Calculated properties

* GeSiO4 (#18), at 8 gigapascals: B3LYP theoretical band gap 5.50 eV
* GaAl2N3 (#156): AM05 theoretical band gap 3.06 eV [measured: GaAl2N3 (alloy, P63mc): band gap 4.87 eV (film, optical transmittance and reflectance)]
* NiPtCo2Si4 (#6): vdW-DF-C09 theoretical band gap 0.00 eV
* Co2GeSi (#4), +1.5% [100] uniaxial strain: DFT-PBEsol theoretical band gap 0.00 eV